First-principles data

DFT-PBE predicts that a neutral native aluminum interstitial (Al_i) in B3 AlP (32 atoms per supercell) (remark: doubtful: the moment doesn't fit the electron count, so bands are partly filled on this k-mesh) has a net spin moment of the cell of 0.777 μB and a largest spin moment on one atom of 0.009 μB.
rev-vdW-DF2 predicts that CHf2N3Zr2 [R-3m, No. 166] has a density of states within about 0.4 eV of the Fermi level of 0.279 states/eV per atom.
SevenNet-0 (machine-learned potential) gives BGa3P4 [P-43m, No. 215] a volume of 18.1 Å³ per atom.
DFT-r2SCAN gives a neutral B interstitial in rock-salt ZrN [Fm-3m] (32-atom cell, N-rich) (remark: doubtful) a defect formation energy of 3.62 eV.
HSE06@PBE gives a two-dimensional crystal of Ga3In3Se4Te2 [Cm, No. 8] (2-layer) (remark: doubtful) an ionization potential of 5.57 eV.
PET-MAD-S 1.6 (machine-learned potential) gives As2Ga5PSb2 [Imm2, No. 44] an elastic Debye temperature of 305.6 K.
DFT-PBEsol predicts that Al8CoNiRh2Ru4 [Cmmm, No. 65] has a density of 7.653 g/cm³, a mean distance to the nearest neighbour of 2.530 Å, a lattice constant a of 5.898 Å, a lattice constant b of 11.72 Å, a lattice constant c of 5.924 Å and a mean distance from Ni to its 14 nearest neighbours of 2.717 Å.
MACE-MPA-0 (machine-learned potential) gives the (010) surface of TiMoCo [Ima2] (8.8 Å film) a surface energy of 2.56 J/m².
DFT (LDA) gives the (100) surface of Mn2Sb [P4/nmm, No. 129] (9.7 Å thin film) (remark: not the ground state) a density of states within about 0.2 eV of the Fermi level of 1.094 states/eV per atom, a spin polarisation near the Fermi level of -23.16 % and a largest spin moment on one atom of 3.759 μB.
PET-MAD-S 1.6+D3(BJ) (machine-learned potential) gives CsF6RbSn [P3m1, No. 156] an elastic constant C44 of 16.53 GPa, a Poisson's ratio (Hill average) of 0.278, a longitudinal speed of sound in a polycrystal of 3.244 km/s, a transverse speed of sound in a polycrystal of 1.799 km/s and an elastic Debye temperature of 228.9 K.
PET-OMAD-S+D3(BJ) (machine-learned potential) gives SSeSn [P2/m, No. 10] (remark: doubtful: it relaxed to a cell whose proportions differ from the given one's by over 8%) a volume of 22.4 Å³ per atom.
CHGNet 0.3.0 (machine-learned potential) gives the (110) surface of zinc-blende CdTe [F-43m] (11.4 Å film) a surface energy of 0.07 J/m².
DFT-PBE predicts that the (100) surface of GeN2OSi [P21, No. 4] (9.6 Å thin film) has an ionization potential of 6.92 eV.
DFT-PBE gives the (110) surface of Pb2SeTe [Pmc21] (15.9 Å film) an electron affinity of 4.13 eV.
DFT-PBEsol gives AlLa2O6Sc [I4/m, No. 87] a volume of 11.8 Å³ per atom.
DFT (LDA) gives CaF4Mg [I41md, No. 109] a volume of 12.9 Å³ per atom.
DFT (LDA) gives a zirconium atom occupying a scandium lattice site (ZrSc) in AlO3Sc [R3c, No. 161] (x_Zr = 25%) a net spin moment of the cell of 1 μB and a largest spin moment on one atom of 0.584 μB.
r²SCAN+D3(BJ) gives a two-dimensional crystal of Hf2S4Te2Zr [C2/m, No. 12] (1-layer slab) an energy of formation of -1.51 eV per atom.
DFT-r2SCAN gives open-framework Si (Si24) [Cmcm, No. 63] a calculated widest gap near the Fermi level of 0.707 eV and a calculated gap between filled and empty levels of 0.707 eV. When Si (Cmcm) is measured, the band gap is 1.29 eV (powder, optical absorption edge).
MACE-MPA-0 (machine-learned potential) gives In2Al3AsSb4 [R3m] a volume of 30.9 Å³ per atom.
HSEsol predicts that a two-dimensional crystal of HfS5SeZr has an ionization potential of 6.36 eV.
DFT-r2SCAN gives a zinc atom occupying an indium lattice site (ZnIn) in Al3Ga2InN6 [Cm, No. 8] (site fraction 1/4) a net spin moment of the cell of 1 μB and a largest spin moment on one atom of 0.243 μB.
r²SCAN+rVV10 gives the (11-20) surface of Al3As2Sb [P3m1, No. 156] (8.3 Å thin film) (remark: doubtful: it includes the strain energy of another functional's geometry) a surface energy of 0.81 J/m².
SevenNet-0 (machine-learned potential) predicts that CdMgO6Zn4 [Cm, No. 8] has an energy of formation of -1.58 eV per atom.
DFT-PBEsol gives a zinc atom occupying a gallium lattice site (ZnGa) (site 2 of 2) in Ga2InN6Sc3 [Cm, No. 8] (site fraction 1/4) a calculated widest gap near the Fermi level of 1.386 eV and a calculated gap between filled and empty levels of 0.000 eV.
DFT (LDA) predicts that NbS3SeW [Cm, No. 8] has a density of states within about 0.4 eV of the Fermi level of 0.418 states/eV per atom.
DFT-PBE predicts that a neutral oxygen vacancy (VO) (site 1 of 6) in MgO6Zn5 [P3m1, No. 156] (36-atom cell, chemical potentials of the pure elements) has a defect formation energy of 3.74 eV.
DFT-PBEsol predicts that Mg3Te8Zn5 [Cm, No. 8] (remark: doubtful: it includes the strain energy of another functional's geometry) has an energy of mixing from MgTe and ZnTe in the P63mc structure of 15.82 meV/atom.
DFT (LDA) predicts that a neutral cadmium vacancy (VCd) in Ruddlesden-Popper CdCl4Rb2 (35 atoms per supercell) has a net spin moment of the cell of 0.000 μB and a largest spin moment on one atom of 0.000 μB.
DFT-r2SCAN gives a (001) film of CuAuSn (about 13 Å thick ({001} on the underlying tetragonal axes), with In for the outermost Sn) (remark: doubtful) a density of states within about 0.2 eV of the Fermi level of 0.388 states/eV per atom.
vdW-DF-cx predicts that CoCuAl2 [P4/mmm] has a density of states within about 0.4 eV of the Fermi level of 0.470 states/eV per atom and a largest spin moment on one atom of 0.000 μB.
DFT-r2SCAN gives a neutral O vacancy (3-fold site) in Al2InGaO6 [R3] (40-atom cell, from the pure elements) a defect formation energy of 6.08 eV.